Simulation summary

We ran r²SCAN on monoclinic Sr<sub>2</sub>LaInTe<sub>4</sub> (space group #10) and found that its lattice constant a is 8.018 Å, its unit-cell edge length b is 4.725 Å, its lattice constant c is 8.312 Å, its calculated density is 5.234 g/cc, its average nearest-neighbor distance ⟨d<sub>NN</sub>⟩ is 3.289 Å and its conventional unit cell angle β is 108.8 deg.
When Sc3CoPt2 (space group P4/mmm) (+1.5% biaxial strain in the (001) plane) is calculated with GGA-PBEsol, the lattice constant a is 3.271 Å, the lattice constant c is 9.351 Å, the calculated density is 9.691 g/cc, the average nearest-neighbor distance ⟨d<sub>NN</sub>⟩ is 2.776 Å, the shortest Sc nearest-neighbour distance is 2.745 Å and the longest Sc–neighbour distance in the first coordination sphere is 3.271 Å.
In experiments on Y3GaO6 (Cmc21), a = 8.843, b = 11.098, c = 5.398 Å (powder, 295 K, X-ray diffraction, on the paper's own axes). When orthorhombic Y<sub>3</sub>GaO<sub>6</sub> (space group #36) (under uniaxial strain of +2.4% in the [100] direction) is calculated with HSE06, the lattice constant a is 9.042 Å, the unit-cell edge length b is 11.02 Å, the lattice constant c is 5.364 Å, the calculated density is 5.372 g/cc, the average nearest-neighbor distance ⟨d<sub>NN</sub>⟩ is 2.031 Å and the shortest Y nearest-neighbour distance is 2.195 Å.
We ran r²SCAN on cubic Cr<sub>4</sub>AgZnS<sub>8</sub> (space group #216) and found that its lattice constant a is 10.07 Å, its calculated density is 4.143 g/cc and its average nearest-neighbor distance ⟨d<sub>NN</sub>⟩ is 2.370 Å.
When Ag2Ta2Se5S (space group Cm) (+2% uniaxial strain along [010]) is calculated with r²SCAN, the lattice constant a is 14.64 Å, the unit-cell edge length b is 3.586 Å, the lattice constant c is 8.090 Å, the calculated density is 7.856 g/cc, the average nearest-neighbor distance ⟨d<sub>NN</sub>⟩ is 2.591 Å and the shortest S nearest-neighbour distance is 2.555 Å.
When Zn3InAlSe6 (space group R3) (+3% biaxial strain in the (0001) plane) is calculated with HSE06, the lattice constant a is 7.184 Å, the lattice constant c is 19.38 Å, the calculated density is 4.667 g/cc, the average nearest-neighbor distance ⟨d<sub>NN</sub>⟩ is 2.448 Å, the shortest Zn nearest-neighbour distance is 2.420 Å and the longest Zn–neighbour distance in the first coordination sphere is 2.597 Å.
We ran HSE06 on monoclinic LuBiO<sub>4</sub> (space group #14) and found that its lattice constant a is 7.704 Å, its unit-cell edge length b is 5.377 Å, its lattice constant c is 7.662 Å, its calculated density is 9.448 g/cc, its average nearest-neighbor distance ⟨d<sub>NN</sub>⟩ is 2.085 Å and its conventional unit cell angle β is 97.19 deg.
We ran GGA-PBEsol on hexagonal La<sub>3</sub>CuPbS<sub>7</sub> (space group #173) and found that its lattice constant a is 10.24 Å, its lattice constant c is 6.029 Å, its calculated density is 5.534 g/cc and its average nearest-neighbor distance ⟨d<sub>NN</sub>⟩ is 2.488 Å.
We ran HSE06+D3 on CH4N2Se (space group Pmc21) (at 2 GPa) and found that its lattice constant a is 8.415 Å, its calculated density is 2.465 g/cc, its average nearest-neighbor distance ⟨d<sub>NN</sub>⟩ is 1.159 Å, its shortest Se nearest-neighbour distance is 1.858 Å, its longest Se–neighbour distance in the first coordination sphere is 1.861 Å and its (V − V<sub>0</sub>)/V<sub>0</sub> is -13.88 %.
When orthorhombic V<sub>4</sub>CoNi<sub>3</sub>Si<sub>4</sub> (space group #25) is calculated with r²SCAN, the lattice constant a is 3.802 Å, the unit-cell edge length b is 3.810 Å, the lattice constant c is 11.08 Å, the calculated density is 5.702 g/cc and the average nearest-neighbor distance ⟨d<sub>NN</sub>⟩ is 2.311 Å.
Measurements on Cs2CdI4 (P21/m) find a = 7.827, b = 8.397, c = 11.05 Å (diffraction, on the paper's own axes). We ran GGA-PBEsol on monoclinic Cs<sub>2</sub>CdI<sub>4</sub> (space group #11) and found that its lattice constant a is 7.867 Å, its unit-cell edge length b is 8.292 Å, its lattice constant c is 10.85 Å, its calculated density is 4.421 g/cc, its average nearest-neighbor distance ⟨d<sub>NN</sub>⟩ is 3.066 Å and its conventional unit cell angle β is 110.0 deg.
As measured, C6H4Br2O2Se (Pc) has a = 4.015, b = 11.236 Å (120 K, X-ray diffraction, on the paper's own axes). We ran r2SCAN+D3(BJ) on C6H4Br2O2Se (space group Pc) (at 2 GPa) and found that its lattice constant a is 3.783 Å, its unit-cell edge length b is 10.75 Å, its lattice constant c is 9.480 Å, its calculated density is 3.126 g/cc, its average nearest-neighbor distance ⟨d<sub>NN</sub>⟩ is 1.349 Å and its shortest O nearest-neighbour distance is 1.350 Å.
We ran r²SCAN on trigonal ordered CdS<sub>0.25</sub>Te<sub>0.75</sub> (space group #156) and found that its lattice constant a is 4.523 Å, its lattice constant c is 14.79 Å, its calculated density is 5.478 g/cc and its average nearest-neighbor distance ⟨d<sub>NN</sub>⟩ is 2.728 Å.
When monoclinic Hf<sub>2</sub>Ti<sub>4</sub>NiSb (space group #6) ((100) biaxial strain, ε = +0.8%) is calculated with r²SCAN, the lattice constant a is 5.159 Å, the unit-cell edge length b is 5.204 Å, the lattice constant c is 5.293 Å, the calculated density is 8.516 g/cc, the average nearest-neighbor distance ⟨d<sub>NN</sub>⟩ is 2.593 Å and the shortest Ti nearest-neighbour distance is 2.477 Å.
As measured, C10H14O4Pt (P-1) has a = 5.724, b = 7.075, c = 7.942 Å (single crystal, 200 K, single-crystal X-ray diffraction, on the paper's own axes). We ran r2SCAN+rVV10 on triclinic C<sub>10</sub>H<sub>14</sub>O<sub>4</sub>Pt (space group #2) ((001) biaxial strain, ε = -1%) and found that its lattice constant a is 5.644 Å, its unit-cell edge length b is 6.713 Å, its lattice constant c is 7.916 Å, its calculated density is 2.537 g/cc, its average nearest-neighbor distance ⟨d<sub>NN</sub>⟩ is 1.173 Å and its shortest Pt nearest-neighbour distance is 1.982 Å.
When rhombohedral Nb<sub>2</sub>PtCo<sub>3</sub> (space group #166) (under uniaxial strain of -1% in the [1-100] direction) is calculated with r²SCAN, the lattice constant a is 4.741 Å, the lattice constant c is 12.30 Å, the calculated density is 11.53 g/cc, the average nearest-neighbor distance ⟨d<sub>NN</sub>⟩ is 2.518 Å, the shortest Nb nearest-neighbour distance is 2.765 Å and the longest Nb–neighbour distance in the first coordination sphere is 3.019 Å.
When GaNbO4 (C2/m) is measured, a = 12.66, b = 3.792, c = 6.615 Å (diffraction, on the paper's own axes). When monoclinic GaNbO<sub>4</sub> (space group #12) is calculated with HSE06, the lattice constant a is 12.50 Å, the unit-cell edge length b is 3.779 Å, the lattice constant c is 6.611 Å, the calculated density is 5.063 g/cc, the average nearest-neighbor distance ⟨d<sub>NN</sub>⟩ is 1.876 Å and the conventional unit cell angle β is 107.9 deg.
We ran GGA-PBEsol on cubic Mn<sub>4</sub>Co<sub>8</sub>ZnIn<sub>3</sub> (space group #221) and found that its lattice constant a is 5.817 Å, its calculated density is 9.289 g/cc, its average nearest-neighbor distance ⟨d<sub>NN</sub>⟩ is 2.469 Å, its shortest Mn nearest-neighbour distance is 2.487 Å and its longest Mn–neighbour distance in the first coordination sphere is 2.909 Å.
When cubic Ba<sub>2</sub>InBiO<sub>6</sub> (space group #225) is calculated with r²SCAN, the lattice constant a is 8.476 Å, the calculated density is 7.575 g/cc and the average nearest-neighbor distance ⟨d<sub>NN</sub>⟩ is 2.280 Å.
Measurements on CeGa (Cmcm) find a = 4.473, b = 11.339, c = 4.201 Å (on the paper's own axes). When orthorhombic CeGa (space group #63) ((001) biaxial strain, ε = -1%) is calculated with GGA-PBEsol, the lattice constant a is 4.246 Å, the unit-cell edge length b is 10.92 Å, the lattice constant c is 4.101 Å, the calculated density is 7.332 g/cc, the average nearest-neighbor distance ⟨d<sub>NN</sub>⟩ is 2.820 Å and the shortest Ga nearest-neighbour distance is 2.572 Å.
When CaNi2Sb2O4Se2 (space group I4/mmm) (+2.4% uniaxial strain along [110]) is calculated with r2SCAN+rVV10, the lattice constant a is 3.780 Å, the lattice constant c is 25.31 Å, the calculated density is 5.723 g/cc, the average nearest-neighbor distance ⟨d<sub>NN</sub>⟩ is 2.203 Å, the shortest O nearest-neighbour distance is 2.091 Å and the longest O–neighbour distance in the first coordination sphere is 2.091 Å.
When triclinic HgGaBr<sub>4</sub> (space group #2) ((001) biaxial strain, ε = +4.5%) is calculated with HSE06+D3, the lattice constant a is 7.165 Å, the unit-cell edge length b is 7.334 Å, the lattice constant c is 9.743 Å, the calculated density is 4.538 g/cc, the average nearest-neighbor distance ⟨d<sub>NN</sub>⟩ is 2.385 Å and the shortest Br nearest-neighbour distance is 2.309 Å.
We ran r2SCAN+D3(BJ) on trigonal Hf<sub>5</sub>SSe<sub>5</sub>Te<sub>4</sub> (space group #156) and found that its lattice constant a is 3.806 Å, its lattice constant c is 32.15 Å, its calculated density is 7.532 g/cc and its average nearest-neighbor distance ⟨d<sub>NN</sub>⟩ is 2.717 Å.
We ran r²SCAN on InAl5P3Sb3 (space group P3m1) (+0.8% biaxial strain in the (0001) plane) and found that its lattice constant a is 4.182 Å, its lattice constant c is 20.50 Å, its calculated density is 3.785 g/cc, its average nearest-neighbor distance ⟨d<sub>NN</sub>⟩ is 2.495 Å, its shortest In nearest-neighbour distance is 2.553 Å and its longest In–neighbour distance in the first coordination sphere is 2.714 Å.
When orthorhombic Sn<sub>3</sub>Mg<sub>2</sub>Se<sub>2</sub>Te<sub>3</sub> (space group #71) ((001) biaxial strain, ε = +1.5%) is calculated with HSE06, the lattice constant a is 4.273 Å, the unit-cell edge length b is 6.287 Å, the lattice constant c is 21.19 Å, the calculated density is 5.516 g/cc, the average nearest-neighbor distance ⟨d<sub>NN</sub>⟩ is 2.921 Å and the shortest Te nearest-neighbour distance is 3.006 Å.
When cubic RbKHgTe (space group #216) is calculated with GGA-PBEsol, the lattice constant a is 8.315 Å, the calculated density is 5.232 g/cc and the average nearest-neighbor distance ⟨d<sub>NN</sub>⟩ is 3.600 Å.
When orthorhombic Mn<sub>5</sub>Co (space group #38) is calculated with r²SCAN, the lattice constant a is 3.931 Å, the unit-cell edge length b is 2.449 Å, the lattice constant c is 12.84 Å, the calculated density is 8.966 g/cc and the average nearest-neighbor distance ⟨d<sub>NN</sub>⟩ is 2.416 Å.
When monoclinic TaMo<sub>2</sub>S<sub>3</sub>Se<sub>3</sub> (space group #8) is calculated with r2SCAN+D3(BJ), the lattice constant a is 12.62 Å, the unit-cell edge length b is 3.301 Å, the lattice constant c is 9.795 Å, the calculated density is 6.657 g/cc, the average nearest-neighbor distance ⟨d<sub>NN</sub>⟩ is 2.461 Å and the conventional unit cell angle β is 120.4 deg.
As measured, unstrained TaS2 (3R, R3m) has a = 3.32, c = 17.9 Å. As measured, unstrained TaS2 (hexagonal) has a density of 6.86 g/cm³ (298 K). We ran r2SCAN+D3(BJ) on 3R-TaS<sub>2</sub> (space group #160) (under uniaxial strain of +0.5% in the [1-100] direction) and found that its lattice constant a is 3.332 Å, its lattice constant c is 18.30 Å, its calculated density is 6.961 g/cc, its average nearest-neighbor distance ⟨d<sub>NN</sub>⟩ is 2.466 Å, its shortest S nearest-neighbour distance is 2.465 Å and its longest S–neighbour distance in the first coordination sphere is 2.473 Å.
When hexagonal Ti<sub>5</sub>Ta (space group #189) (under uniaxial strain of -1.2% in the [0001] direction) is calculated with r²SCAN, the lattice constant a is 5.094 Å, the lattice constant c is 4.643 Å, the calculated density is 6.688 g/cc, the average nearest-neighbor distance ⟨d<sub>NN</sub>⟩ is 2.873 Å, the shortest Ta nearest-neighbour distance is 2.870 Å and the longest Ta–neighbour distance in the first coordination sphere is 2.941 Å.
We ran r²SCAN on orthorhombic Ir<sub>2</sub>Sn (space group #62) and found that its lattice constant a is 5.683 Å, its unit-cell edge length b is 4.107 Å, its lattice constant c is 8.244 Å, its calculated density is 17.37 g/cc and its average nearest-neighbor distance ⟨d<sub>NN</sub>⟩ is 2.686 Å.
We ran r²SCAN on Ag2Ga2STe3 (space group P1) and found that its lattice constant a is 6.142 Å, its unit-cell edge length b is 6.277 Å, its lattice constant c is 7.235 Å, its calculated density is 5.688 g/cc and its average nearest-neighbor distance ⟨d<sub>NN</sub>⟩ is 2.496 Å.